At the DFT (PBE) level, FeIrPt2 (space group Fm-3m) shows a density of 17.78 g/cm^3, a mean nearest-neighbor separation of 2.685 Å, an a of 6.201 Å and an average of the 8 shortest interatomic distances from the Pt site of 2.685 Å.
At the DFT (PBEsol) level, Zr$_{2}$SrBaO$_{6}$ (space group No. 25) (+1.5% (001) biaxial strain) (remark: doubtful) shows an orientationally averaged effective hole mass (harmonic average) of 1.278 m_e.
Measurements on unstrained NbP (non-centrosymmetric body-centred tetragonal (NbAs type), I41md) find a highest zone-centre phonon of 389.2 cm⁻¹ (single crystal, 300 K, polarized micro-Raman). According to PET-OMAD-S (machine-learned potential), niobium monophosphide (space group No. 109) (+0.8% (001) biaxial strain) (remark: without LO-TO splitting) has a maximum zone-center phonon frequency (no LO-TO splitting) of 365 cm-1.
At the DFT (PBEsol) level, Co2PdNi (space group P21/m) shows an average volume per atom of 11.6 Å³ per atom.